With PET-MAD-S 1.6 (machine-learned potential), we obtain for KTlAu2Te2 (space group P-3m1) a volume of 30.9 Å³ per atom. Calculations on NaK3Cs2I6 (space group Cm) with GGA-PBEsol yield a volume of 45.1 Å³ per atom. Calculations on VB3 (space group C2/m) with r2SCAN+rVV10 yield a volume of 7.7 Å³ per atom. With HSE, we obtain for MnCaF6 (space group C2/m) a volume of 16.0 Å³ per atom. Calculations on NiPdFeCo (space group P2/m) with GGA-PBEsol yield a volume of 11.9 Å³ per atom. Calculations on Sn2Ti6O (space group Fm-3m) with r²SCAN yield a volume of 16.0 Å³ per atom. Calculations on CoTa2 (space group I4/mcm) with HSE yield a volume of 15.2 Å³ per atom. In experiments on it, the volume is 15.49 Å³/atom (diffraction). Calculations on Ag2AuPt (space group P-6m2) with GGA-PBEsol yield a volume of 16.3 Å³ per atom. Calculations on AgClBr2 (space group C2/m) with GGA-PBEsol yield a volume of 26.7 Å³ per atom. With TM, we obtain for MoZr2Ge2 (space group P4/mbm) a volume of 17.6 Å³ per atom. With r2SCAN+SOC, we obtain for MoNb2Hf (space group P4/mmm) a volume of 18.3 Å³ per atom. Calculations on Mg2Cd2S3Se (space group Amm2) with MACE-MPA-0 (machine-learned potential) yield a volume of 25.6 Å³ per atom. Calculations on ordered In0.5Al0.5P0.75As0.25 (space group P3m1) with GGA-PBEsol yield a volume of 23.4 Å³ per atom. With GGA-PBEsol, we obtain for PtNb2Zr (space group Ama2) a volume of 17.7 Å³ per atom. Calculations on ordered Sn0.2Si0.8 (space group Imm2) with GGA-PBEsol yield a volume of 22.5 Å³ per atom. With r²SCAN, we obtain for Zn12Si5GeO24 (space group P1) a volume of 12.5 Å³ per atom.